First-principles data

Formula, Symmetry, System, Theory, Result, measured
tetragonal InLa₂O₂, #139, -, r²SCAN, calculated band gap 0.2 eV, -
FeB-type SiTh, -, -, r²SCAN, V/N 24 Å³ per atom, volume 24.08 Å³/atom (diffraction)
monoclinic Cu₂HgSe₂SiTe₂, #5, Li in an interstitial position, "the study of a defect (r2SCAN+rVV10, against HSE06's band edges)", ΔH_f of the defect at E_F = E_VBM + E_g/2 in its most favorable growth limit 0.88 eV; midgap interstitial formation energy E_form relative to the elemental phase -1.06 eV, -
cubic MoO₅₄Zr₂₆, #225, -, HSE06, calculated band gap 3.9 eV, -